Calculated properties

Within r2SCAN meta-GGA, TaSbO₄ in Pnna is found to have a total magnetic moment per atom of 0.00 μB/atom. Rb₃NaO in P6₃/mmc was studied in r2SCAN meta-GGA, where its volume per atom equals 50.3 Å^3/atom. zinc thiochromite in Imma was studied in r2SCAN meta-GGA (remark: the magnetic order is undecided), where its largest site-resolved magnetic moment equals 2.79 μ_B, its saturation magnetic polarisation J_s equals 0.56 T, its magnitude of the spin polarisation P at the Fermi energy equals 99 % and its energetic preference for ferromagnetism over the lowest-lying alternative ordering equals 3 meV per magnetic atom. As measured, ZnCr2S4 (Fd-3m) has a saturation moment per atom of 0.8571 μB (single crystal, in a saturating field, 1.5 K, pulsed-field magnetisation). V2BAs in P63/mmc was studied in DFT (PBE), where its mass density equals 6.29 g/cm3, its cohesive energy per atom equals 5.51 eV/atom and its N(E_F) equals 0.40 per eV per atom. Co2OF3 in P21 was studied in r²SCAN+U fit to orders, Monte Carlo, where its Néel temperature T_N from a fit to the energies of magnetic orderings equals 204 K. manganese hexafluorozirconate in P4₂/m was studied in r²SCAN+U, where its largest site-resolved magnetic moment equals 4.27 μ_B, its saturation magnetic polarisation J_s equals 0.00 T and its energetic preference for ferromagnetism over the lowest-lying alternative ordering equals -1 meV per magnetic atom. Within r2SCAN meta-GGA, Y3O4Cl in Cmcm is found to have an E_form of -3.70 eV/atom. Within r2SCAN meta-GGA, LaAsP₄ in P1̄ is found to have a mass density of 4.21 g/cm3, an energy relative to the most stable decomposition products of 7 meV atom⁻¹ and a cohesive energy per atom of 4.06 eV/atom. Within r²SCAN+D4, Si2Br5 in P-1 is found to have a volume per atom of 34.6 Å^3/atom. Ti₄PdCd in P4/mmm was studied in r2SCAN meta-GGA, where its E_form equals -0.25 eV/atom. Within HSE06 hybrid DFT, HgPt₃O₆ in Cmmm is found to have a theoretical bandgap of 1.13 eV. Within r2SCAN meta-GGA, CaZn₂ in Imma is found to have a volume per atom of 20.6 Å^3/atom.